Compound	Symmetry	Case	Theory	Remark	Result	experimental value
wurtzite SiGe	-	-2.4% uniaxial deformation along [11-20]	Tersoff (force field)	without LO-TO splitting	highest zone-center phonon 462 cm-1	Si0.5Ge0.5 (diamond-type random alloy, Fd-3m): highest zone-centre phonon = 490 cm⁻¹ (film, 300 K, Raman scattering)
CuC5N3H4S	P21	at 4 GPa	PBE+D3(BJ)	-	calculated band gap 1.17 eV	-
TaV3C4	Pm-3m	-	PBEsol	-	bulk modulus 326 GPa	-
SnGeO2	No. 74	-	vdW-DF-C09	-	volume 16.0 Å³/atom	-
Hg3AsSe4I	P63mc	at 4.5 GPa	HSE06@PBE	-	calculated smallest direct gap 2.090 eV	-
Lu2O3	No. 148	-	PBE	doubtful	volume 14.8 Å³/atom	Lu2O3 (I213): volume = 13.94 Å³/atom (diffraction)
WMoSe4	-	nanosheet, +2.25% uniaxial strain along the shortest lattice vector, other dimensions fixed	PBE	-	electron affinity 3.90 eV	-
AgRu	P-6m2	-	PBEsol	-	density of states within about 0.2 eV of the Fermi level 1.408 states/eV per atom; mean Fermi velocity 3.421 10⁵ m/s; spin polarisation near the Fermi level 0.00 %; largest spin moment on one atom 0.159 μB	-
Ti3AgS3	No. 194	-	LDA	-	density of states within about 0.4 eV of the Fermi level 0.883 states/eV per atom	-
TiMoN2	No. 12	-	PET-MAD-S 1.6 (machine-learned potential)	-	shear modulus (Hill average) 163.3 GPa; Young's modulus (Hill average) 406.7 GPa	-
Al2PAs	No. 115	-	RPBE	-	calculated band gap 1.39 eV	-
SnGeO4	-	nanosheet, uniaxial strain ε_xx = +1.6%, x ∥ shortest lattice vector	PBEsol	-	transverse strain in the plane -0.429 %	-
BaAl2ZrO6	No. 155	-	PBE0@PBE	-	calculated smallest direct gap 5.736 eV	-
MnMoSi2	P21	-	MACE-MPA-0 (machine-learned potential)	-	lowest optical phonon at the zone centre (negative if imaginary) 131.6 cm⁻¹	-
Pd2Si	No. 194	at p = 16 GPa	PBEsol	-	volume 12.9 Å³/atom	Pd2Si (P-62m) at ambient pressure: volume = 13.94 Å³/atom (diffraction)
Tl4O3	-	nanosheet, isotropic in-plane strain of -1%	HSE06@PBE	-	calculated smallest direct gap 2.143 eV	-
TaVC	No. 164	at the lattice parameters of TaNbC	r2SCAN	-	mean distance to the nearest neighbour 2.167 Å; mean distance from the V site to its 3 nearest neighbours 2.114 Å	-
Au4N3Br2Cl	No. 5	under uniaxial strain of +3% in the [100] direction, other dimensions fixed	SevenNet-0 (machine-learned potential)	-	uniaxial stress, positive in tension 0.905 GPa	-
GaAlO3	No. 161	-	GLLB-SC	-	calculated band gap 6.05 eV	GaAlO3 (alloy, R-3c): band gap = 6.45 eV (film, XPS energy-loss onset)
InBa2NbO6	No. 123	-	SevenNet-0 (machine-learned potential)	-	volume 15.0 Å³/atom	-
rhombohedral KNbO3	R3m	-	PBE	-	density 4.459 g/cm³; mean distance to the nearest neighbour 2.071 Å; lattice constant a 5.735 Å; lattice constant c 7.061 Å; mean distance from the K site to its 6 nearest neighbours 2.826 Å	KNbO3 (Amm2): density = 4630 kg/m³, or 4.63 g/cm³ (single crystal)
Li4NH	No. 88	-	PET-MAD-S 1.6 (machine-learned potential)	-	formation energy -0.46 eV/atom	-
Mg5Zn2O7	No. 139	-	PBE	without LO-TO splitting	highest zone-center phonon 639 cm-1	-
GaN	-	(0001)-plane biaxial strain: -0.75%	PBEsol	-	strain normal to the (0001) plane 0.359 %	-
Na2SnWO6	No. 148	-	PBEsol	-	volume 11.8 Å³/atom	-
InGa5AsSb5	No. 8	-	r2SCAN	-	lattice constant a 18.85 Å; lattice constant b 4.338 Å; lattice constant c 8.691 Å; density 5.511 g/cm³; mean distance to the nearest neighbour 2.609 Å; β of the conventional cell 103.3 °	-
CdCo3O4	No. 156	-	PBE	not the ground state	density 5.679 g/cm³; mean distance to the nearest neighbour 1.984 Å; lattice constant a 3.300 Å; lattice constant c 10.95 Å; mean distance from the Co site to its 4 nearest neighbours 1.984 Å	-
Li3Co2ZnO6	No. 12	-	PBEsol	-	magnetic moment 0.08 μB/atom	-
Ba2SbTaO6	No. 225	at p = 10 GPa	PBEsol	-	calculated smallest direct gap 1.234 eV	-
Mg3CdO4	No. 221	(001)-plane biaxial strain: -2%	BLYP	doubtful	hole mass (harmonic mean over directions) 0.664 m_e	-
TaGe2Sb	No. 160	(0001)-plane biaxial strain: +2%	PBE	-	density of states within about 0.2 eV of the Fermi level 0.563 states/eV per atom; mean Fermi velocity 3.412 10⁵ m/s; energy relative to the unstrained cell 5.287 meV/atom; mean in-plane stress, positive in tension 2.003 GPa	-
Sn2Ge2SSe3	Pm	-1% biaxial strain in the (001) plane	r2SCAN+rVV10	-	calculated band gap 0.55 eV	-